KTaO$_{3}$ [Pm$\bar{3}$m, No. 221]; DFT-HSE06; calculated direct band gap: 4.220 eV; vs lab value: smallest direct gap 4.35 eV (single crystal, spectroscopic ellipsometry)
Cd$_{2}$Hg$_{3}$STe$_{4}$ [Cm, No. 8], uniaxial strain ε = -0.8% along [010]; DFT-r2SCAN; lattice parameter a: 23.68 angstrom; lattice parameter b: 4.523 angstrom; lattice parameter c: 6.440 angstrom; density ρ: 6.847 g/cm3; mean nearest-neighbour distance: 2.721 angstrom; shortest bond length from Cd to its first coordination sphere: 2.546 angstrom
Ta$_{8}$AlGaGe$_{2}$ [P422, No. 89], (001) plane strained biaxially by -2.4%; DFT-HSE06; calculated E$_{g}$: 0.00 eV
LaYSe$_{3}$ [Fdd2, No. 43]; DFT-r2SCAN; heat of formation: -2.22 eV/atom